## wurtzite cadmium(II) selenide (P6_3mc, No. 186)
MACE-MPA-0 (machine-learned potential) results
cell volume per atom: 30 Å³ per atom
experimental value: volume = 28.05 Å³/atom (diffraction)

## Zr3Mo2AlN6 (P3m1, No. 156), +3% [0001] uniaxial strain
DFT (PBEsol) results
cell volume per atom: 11 Å³ per atom